tin(II) telluride [Pnma]
functional: PET-OMat-S (machine-learned potential)
volume: 32.9 Å³ per atom
measured: SnTe (Fm-3m): volume 31.11 Å³/atom (diffraction)

arsenic sulfoiodide [C2/m]
functional: vdW-DF3-opt2
volume: 27.4 Å³ per atom

NbAs [I41md], +2% biaxial strain in the (110) plane
functional: r2SCAN
volume: 18.2 Å³ per atom
measured: unstrained NbAs (I41md): volume 17.39 Å³/atom (diffraction)

ZrSnO$_{4}$ (zirconium tin oxide) [P-42$_{1}$m], 2 + 2 superlattice
functional: PBEsol
volume: 12.5 Å³ per atom

TaWV4 [Cmmm]
functional: r2SCAN
volume: 14.5 Å³ per atom

güggenite (MgCu$_{2}$O$_{3}$)
functional: TM
volume: 9.8 Å³ per atom
measured: volume 9.94 Å³/atom (diffraction)

intermetallic ZrScInAl [I4/mmm]
functional: MS-B86bl
volume: 20.8 Å³ per atom

ordered Sc$_{2}$Se$_{2.5}$S$_{0.5}$ [Pm]
functional: HSE06
volume: 24.3 Å³ per atom

AgCuAl4 [P4/mcc]
functional: r2SCAN
volume: 15.9 Å³ per atom

ordered Zr$_{2}$Ge$_{0.5}$Si$_{0.5}$ [I422], -4.5% biaxial strain in the (100) plane
functional: AM05
volume: 18.0 Å³ per atom

SrBi$_{2}$O$_{4}$ (strontium bismuth oxide) [C2/m], -2% uniaxial strain along [001]
functional: PET-MAD-S 1.6+D3(BJ) (machine-learned potential)
volume: 17.9 Å³ per atom

Ca2 F2 S1 [P-3m1]
functional: r²SCAN+D4
volume: 17.1 Å³ per atom

intermetallic Ni$_{2}$Cu [P-3m1]
functional: HISS
remark: doubtful
volume: 11.7 Å³ per atom

intermetallic ZrRuAl$_{2}$ [F-43m]
functional: vdW-DF3-opt1
volume: 15.8 Å³ per atom

Ag2 Ba1 Mg1 O8 V2 [P-3], +1.5% uniaxial strain along [1-100]
functional: HSE06
volume: 13.8 Å³ per atom

Ca2Rh [I4/mmm]
functional: optB88-vdW
volume: 25.9 Å³ per atom

L12 Fe$_{3}$Ga
functional: r2SCAN
volume: 12.1 Å³ per atom
measured: volume 12.67 Å³/atom (diffraction)

Al3 P2 Sb1 [P3m1], -2.4% uniaxial strain along [11-20]
functional: PET-OMAD-S+D3(BJ) (machine-learned potential)
volume: 22.2 Å³ per atom

As1 Ga4 N1 P1 Sb1 [I-4]
functional: PET-OMat-S (machine-learned potential)
volume: 20.6 Å³ per atom

CsNa$_{2}$As (cesium sodium arsenide) [Fm-3m]
functional: SCAN
volume: 28.5 Å³ per atom

WTaC$_{2}$ (tungsten tantalum carbide) [Pmm2]
functional: PBEsol
volume: 10.8 Å³ per atom

CdGeAs2 [C2]
functional: PET-MAD-S 1.6 (machine-learned potential)
volume: 25.4 Å³ per atom

As1 In1 Li2 S4 [I-42m]
functional: r2SCAN
volume: 21.9 Å³ per atom

RbKPtF$_{6}$ (rubidium potassium platinum fluoride) [P312]
functional: HSE06
volume: 20.9 Å³ per atom

magnesium gallate [R3m]
functional: PET-OMat-S (machine-learned potential)
volume: 10.7 Å³ per atom

Al2 In2 N3 P1 [Cm]
functional: r2SCAN
volume: 15.1 Å³ per atom

Al1 As1 P1 Tl1 [Cc]
functional: rev-vdW-DF2
volume: 25.7 Å³ per atom

Ti2ZnPb [P4/mmm]
functional: HSEsol
volume: 17.2 Å³ per atom

LiNbO3-type ZnTiO3 [R3c]
functional: SOGGA
volume: 10.2 Å³ per atom

Sc$_{2}$AlN$_{3}$ (scandium aluminum nitride) [I4/mmm]
functional: r2SCAN
volume: 10.5 Å³ per atom

strontium hexafluoroplumbate [Fm-3m]
functional: SCAN+rVV10
volume: 22.2 Å³ per atom
measured: SrPbF6 (P42/mmc): volume 15.20 Å³/atom (diffraction)

O6 Pb1 Ru1 Te1 [P312]
functional: HSE06
volume: 14.3 Å³ per atom